DFT results

GaMgInO4 (R3m) by r²SCAN (remark: without LO-TO splitting) => top zone-centre optical mode 669 1/cm
fluorite-type PtSn2, -2.4% equibiaxial strain in (001) by PET-OMat-S (machine-learned potential) (remark: without LO-TO splitting) => top zone-centre optical mode 144 1/cm
CrMoN2 (P-3m1) by PET-OMat-S (machine-learned potential) (remark: without LO-TO splitting) => top zone-centre optical mode 600 1/cm
Hg2PbS2Se (I-4m2) by PET-OMAD-S (machine-learned potential) (remark: without LO-TO splitting) => top zone-centre optical mode 231 1/cm
InGaAsSb (Pmm2), biaxially strained by +3% in the (001) plane, cell otherwise fixed by GGA-PBEsol (remark: without LO-TO splitting) => top zone-centre optical mode 206 1/cm
ordered Bi2S1.5Te1.5, two-dimensional structure by GGA-PBE (remark: without LO-TO splitting) => top zone-centre optical mode 222 1/cm
zinc-blende mercuric telluride, -1.6% uniaxial deformation along [110] by MACE-MPA-0 (machine-learned potential) (remark: without LO-TO splitting) => top zone-centre optical mode 98 1/cm [experiment: HgTe (zinc blende, F-43m): highest zone-centre phonon 116 cm⁻¹ (film, 1.5 K, resonant Raman scattering)]
ordered In0.5Al0.5N (P-6m2) by GGA-PBEsol (remark: without LO-TO splitting) => top zone-centre optical mode 665 1/cm
zinc-blende ZnS (F-43m), +0.5% biaxial strain in the (001) plane by CHGNet 0.3.0 (machine-learned potential) (remark: without LO-TO splitting) => top zone-centre optical mode 238 1/cm [experiment: unstrained ZnS (F-43m): highest zone-centre phonon 277.5 cm⁻¹ (16 K, Raman scattering)]
CaC2-type barium dioxide, +2% equibiaxial strain in (110) by GGA-PBE (remark: without LO-TO splitting) => top zone-centre optical mode 868 1/cm [experiment: unstrained BaO2 (I4/mmm): highest zone-centre phonon 843 cm⁻¹ (powder, Raman)]
ordered InSe0.5S0.5 (R3m) by PBEsol+D3(BJ) (remark: without LO-TO splitting) => top zone-centre optical mode 275 1/cm
MoSSe (P-6m2), +0.5% uniaxial deformation along [0001] by PBE+D3(BJ) (remark: without LO-TO splitting) => top zone-centre optical mode 456 1/cm [experiment: MoSSe (Janus 2H-type monolayer, P3m1): highest zone-centre phonon 441 cm⁻¹ (monolayer, 298 K, Raman)]
ordered Hg0.5Zn0.5Se (P3m1) by Stillinger-Weber (force field) (remark: without LO-TO splitting) => top zone-centre optical mode 317 1/cm
rock-salt TaC (Fm-3m) by r²SCAN (remark: without LO-TO splitting) => top zone-centre optical mode 541 1/cm
NaMgAs (P4/nmm), +2.4% equibiaxial strain in (001) by revPBE+D3(BJ) (remark: without LO-TO splitting) => top zone-centre optical mode 315 1/cm
NiSi (Pmmn), +2.4% uniaxial strain along [010], other dimensions held by PET-OMat-S (machine-learned potential) (remark: without LO-TO splitting) => top zone-centre optical mode 413 1/cm [experiment: NiSi (Pnma): highest zone-centre phonon 398 cm⁻¹ (film, Raman scattering at room temperature)]
AgCrZrTe4 (P2/m) by SevenNet-l3i5 (machine-learned potential) (remark: without LO-TO splitting) => top zone-centre optical mode 204 1/cm
PbGe7 (Pmm2) by GGA-PBEsol (remark: without LO-TO splitting) => top zone-centre optical mode 274 1/cm
HfTiS4 (P2/m) by rev-vdW-DF2 (remark: without LO-TO splitting) => top zone-centre optical mode 342 1/cm
Ti2NbPt (Fm-3m) by GGA-PBE (remark: without LO-TO splitting) => top zone-centre optical mode 240 1/cm
ScInN2 (P4/mmm) by PET-MAD-S 1.6 (machine-learned potential) (remark: without LO-TO splitting) => top zone-centre optical mode 518 1/cm
hafnium(IV) telluride (Fd-3m) by GGA-PBE (remark: without LO-TO splitting) => top zone-centre optical mode 167 1/cm
hexagonal niobium diboride by GGA-PBEsol (remark: without LO-TO splitting) => top zone-centre optical mode 809 1/cm
HfSnO4 (Cmmm), -2.4% uniaxial deformation along [100] by GGA-PBEsol (remark: without LO-TO splitting) => top zone-centre optical mode 787 1/cm
yttrium(III) chloride, two-dimensional structure, isotropic in-plane strain of -0.75% by PET-OMAD-S (machine-learned potential) (remark: without LO-TO splitting) => top zone-centre optical mode 302 1/cm
ordered PbS0.5Se0.5 (P4/nmm), shear strain of +2.25% between the [100] and [001] directions by r2SCAN+rVV10 (remark: without LO-TO splitting) => top zone-centre optical mode 186 1/cm
TiCrTe2 (P-3m1) by MACE-MPA-0 (machine-learned potential) (remark: doubtful: it relaxed to a cell whose proportions differ from the given one's by over 8%; without LO-TO splitting) => top zone-centre optical mode 185 1/cm
CoPd2Si6 (P-3m1) by SevenNet-l3i5 (machine-learned potential) (remark: doubtful: it relaxed to a cell whose proportions differ from the given one's by over 8%; without LO-TO splitting) => top zone-centre optical mode 382 1/cm
cubic SrF2 (Fm-3m) by r2SCAN+D3(BJ)-ATM (remark: without LO-TO splitting) => top zone-centre optical mode 294 1/cm [experiment: highest zone-centre phonon 383 cm⁻¹ (fluorite, 300 K)]
hafnium germanate (Cmmm) by GGA-PBEsol (remark: without LO-TO splitting) => top zone-centre optical mode 800 1/cm
rock-salt silver(I) iodide by PET-OMAD-S (machine-learned potential) (remark: without LO-TO splitting) => top zone-centre optical mode 70 1/cm [experiment: AgI (P63mc): highest zone-centre phonon 112 cm⁻¹ (nanostructure, Raman scattering)]
Ag5CuSn2 (Pmm2) by PET-OMAD-S (machine-learned potential) (remark: without LO-TO splitting) => top zone-centre optical mode 168 1/cm